Computed values

Mo3CrN4 (P-3m1)
functional: r2SCAN meta-GGA
cell volume per atom: 9 A^3/atom

Sc2GeHfO6 (R-3), pressure: 3 GPa
functional: r2SCAN+rVV10
cell volume per atom: 13 A^3/atom

W2MoN3 (R3), +1.6% equibiaxial strain in (0001)
functional: DFT (PBEsol)
cell volume per atom: 12 A^3/atom

SnO2 (P3121)
functional: MACE-MPA-0 (machine-learned potential)
cell volume per atom: 19 A^3/atom
measured: SnO2 (P42/mnm): volume = 11.92 Å³/atom (diffraction)

LiBa3N (P63/mmc)
functional: DFT (PBEsol)
cell volume per atom: 38 A^3/atom

Sc2OSeTe (R3m)
functional: MACE-MPA-0 (machine-learned potential)
cell volume per atom: 20 A^3/atom

MgSiN2 (magnesium silicon nitride) (P3m1), +0.5% equibiaxial strain in (0001)
functional: RPBE
cell volume per atom: 11 A^3/atom

delta′-niobium mononitride, +1% equibiaxial strain in (0001)
functional: rSCAN
cell volume per atom: 11 A^3/atom
measured: unstrained NbN (P63/mmc): volume = 10.55 Å³/atom (diffraction)

bcc magnesium metal
functional: MS2
cell volume per atom: 23 A^3/atom
measured: Mg (P63/mmc): volume = 23.24 Å³/atom (diffraction)

BaSrO2 (P4/mmm), pressure: 6 GPa
functional: DFT (PBE)
cell volume per atom: 19 A^3/atom

Ti4AlC2Sn (P-6m2)
functional: DFT (PBE)
cell volume per atom: 15 A^3/atom

RuO4 (ruthenium(VIII) oxide) (C2/c), pressure: 2 GPa
functional: DFT-LDA
cell volume per atom: 12 A^3/atom

Al3GaP4 (P-43m), -1.6% equibiaxial strain in (111)
functional: GFN1-xTB (tight binding)
cell volume per atom: 21 A^3/atom

HfZrO4 (Cmmm), at 12 GPa
functional: r2SCAN meta-GGA
cell volume per atom: 12 A^3/atom

GeSi3O8 (C2/m), +0.5% equibiaxial strain in (100)
functional: rigid-ion Morse (force field)
cell volume per atom: 9 A^3/atom

InAlO3 (R3c)
functional: SevenNet-0+D3(BJ) (machine-learned potential)
cell volume per atom: 10 A^3/atom

Fe2S3 (iron sesquisulfide) (R-3c), [0001] axis strained uniaxially by +3%
functional: DFT (PBEsol)
cell volume per atom: 13 A^3/atom

Ba2HgTeO6 (Fm-3m)
functional: PET-OMat-S (machine-learned potential)
cell volume per atom: 16 A^3/atom

wurtzite indium(III) nitride (P63mc)
functional: DFT-LDA
cell volume per atom: 15 A^3/atom
measured: volume = 15.39 Å³/atom (diffraction)

PtAuSn8 (C222), +1.2% equibiaxial strain in (010)
functional: DFT (PBE)
cell volume per atom: 26 A^3/atom

AlSb (aluminium antimonide) (P4/mmm)
functional: DFT-LDA
cell volume per atom: 22 A^3/atom
measured: AlSb (F-43m): volume = 28.86 Å³/atom (diffraction)

Fe2Pt2Cu3 (I4/mmm)
functional: DFT (PBE)
cell volume per atom: 13 A^3/atom

In8P7As (Cm)
functional: r2SCAN meta-GGA
cell volume per atom: 26 A^3/atom

CdZn9 (Amm2), +0.75% equibiaxial strain in (001)
functional: DFT (PBEsol)
cell volume per atom: 15 A^3/atom